- CsCl-type cobalt monosilicide: DFT-PBEsol formation energy from the elements -0.53 eV atom⁻¹; vs observed: CoSi (P213): formation enthalpy = -95.9 kJ/mol (298 K)
- CrW₂Ta₂Mn [C2/m]: DFT-r2SCAN theoretical bandgap energy 0.00 eV
- ordered Ge₀.₁₂₅Si₀.₈₇₅ [Pmm2], +4.5% shear deformation between [100] and [010]: DFT-PBE theoretical bandgap energy 0.21 eV
- ordered W₀.₅Mo₀.₅O₃ [P4cc], -1.5% isotropic strain within the (001) plane: DFT-PBEsol (remark: doubtful) CBM effective mass 0.26 m_e
- Cr23C6-type Al₂Ni₂₁B₆: DFT-PBE formation energy from the elements -0.35 eV atom⁻¹
- TaCuS₃ [Pnma], +2% biaxial (001) strain at constant perpendicular cell length: DFT-PBEsol (remark: doubtful) mean in-plane stress σ∥ (positive = tensile) 2.598 GPa
- VS₂ (vanadium(IV) sulfide), isolated sheet, under an in-plane biaxial strain of +2%: DFT-r2SCAN E_vac − E_CBM 5.91 eV
- Al₂InPAs₂ [I-4m2], P = 2 GPa: TPSS V/N 23.4 Å³ per atom
- TiVO4 [Pc], +3% biaxial strain in the (010) plane: DFT-r2SCAN magnetic moment 0.17 μ_B/atom
- Pb₅SiC₂ [P3m1], -0.75% isotropic strain within the (0001) plane: SevenNet-0 (machine-learned potential) strain energy 0.775 meV/atom, mean in-plane stress σ∥ (positive = tensile) -0.696 GPa
- ZrI₄ (zirconium(IV) iodide) [P-43m], +1% isotropic strain within the (001) plane: mBJ (remark: doubtful) reciprocal of the direction-averaged inverse hole effective mass 1.728 m_e
- TiNbN [Pmn2₁], fixed HfTiN cell: DFT-PBE density of states within about 0.2 eV of the Fermi energy 0.632 states/eV per atom
- Al₂FeRu [P4/mmm]: DFT-PBEsol (remark: doubtful) largest atomic spin magnetic moment 0.884 Bohr magnetons
- GeSiN₂O [P2₁], +1.5% isotropic strain within the (100) plane: DFT-PBE lattice parameter a 5.381 angstrom, unit-cell parameter b 5.104 angstrom, c-axis length 5.510 angstrom, ρ 3.565 g/cm3, avg. NN distance rNN 1.712 angstrom, shortest Si nearest-neighbour distance 1.641 angstrom
- In5NAs4 [R3m]: GFN1-xTB (tight binding) V/N 25.3 Å³ per atom
- W3MoGeSi7 [Amm2]: DFT-r2SCAN d_max from Ge to its first coordination shell 2.672 angstrom
- 2H delafossite copper indium oxide, -3.6% isotropic strain within the (0001) plane: DFT (LDA) strain energy 22.64 meV/atom, mean in-plane stress σ∥ (positive = tensile) -7.994 GPa
- AgCrS₂ (silver chromium disulfide) [R3m]: DFT-PBEsol largest atomic spin magnetic moment 2.599 Bohr magnetons; vs observed: ordered moment = 2.66 μB (for Cr, 1.5 K, neutron powder diffraction)
- rutile iridium(IV) oxide: DFT (LDA) density of states within about 0.2 eV of the Fermi energy 0.474 states/eV per atom
- WC-type tantalum(IV) carbide: DFT-PBEsol K0 311 GPa; vs observed: TaC (Fm-3m): bulk modulus = 330 GPa (298 K, isothermal)
- Co₃RuSi₈ [Cmmm], P = 5 GPa: DFT-PBE density of states within about 0.4 eV of the Fermi energy 0.400 states/eV per atom
- ordered Mg₀.₅Zn₀.₅O [Pmc2₁], -1.6% strain applied along the [100] axis: DFT-PBEsol theoretical bandgap energy 1.99 eV; vs observed: Mg0.5Zn0.5O (alloy): band gap = 4.5 eV (film)
- ZrSiO₄ (zirconium(IV) silicate) [P321]: PBE0@PBE theoretical minimum direct band gap 7.127 eV
- ordered Sn₀.₅Ge₀.₅Te [Pmn2₁], P = 1 GPa: rev-vdW-DF2 lattice parameter a 4.277 angstrom, unit-cell parameter b 11.82 angstrom, c-axis length 4.575 angstrom, ρ 6.413 g/cm3, avg. NN distance rNN 2.882 angstrom, shortest Ge nearest-neighbour distance 2.777 angstrom
- ordered InP₀.₂As₀.₈ [I-4m2], -1.5% strain applied along the [110] axis: DFT-r2SCAN strain energy 1.046 meV/atom, axial stress under uniaxial loading (tensile positive) -0.772 GPa
- antifluorite dimagnesium plumbide, P = 2 GPa: DFT-r2SCAN (remark: doubtful: the gap is so narrow that the bands may be inverted) reciprocal of the direction-averaged inverse hole effective mass 0.105 m_e; vs observed: Mg2Pb (Fm-3m) at ambient pressure: hole mass = 0.35 m_e
- CoGe [Pnma]: DFT-r2SCAN density of states within about 0.2 eV of the Fermi energy 0.771 states/eV per atom
- TiAl3-type Pd₃V: WC (remark: not the ground state) density of states within about 0.2 eV of the Fermi energy 0.829 states/eV per atom, average vF 2.931 10⁵ m/s, spin polarisation near the Fermi level 22.40 %, largest atomic spin magnetic moment 0.372 Bohr magnetons
- cubic lead(II) titanate: DFT (LDA) V/N 11.8 Å³ per atom; vs observed: PbTiO3 (P4mm): volume = 12.68 Å³/atom (298 K, diffraction)
- FeNi [Pm-3m]: DFT-PBE (remark: doubtful: the cell is unstable against strain in DFT) C11 119.3 GPa, C12 202.5 GPa, C44 81.31 GPa
- CdGeNAs [P3m1]: DFT-PBE ρ 5.629 g/cm3, avg. NN distance rNN 2.111 angstrom, lattice parameter a 3.810 angstrom, c-axis length 6.429 angstrom, mean As-site bond distance (CN = 4) 2.560 angstrom
- GaTiLa₂O₆ [P4/mmm], fixed La₂TiScO₆ cell: DFT-PBE density of states within about 0.2 eV of the Fermi energy 0.292 states/eV per atom, spin polarisation near the Fermi level 54.78 %, largest atomic spin magnetic moment 0.550 Bohr magnetons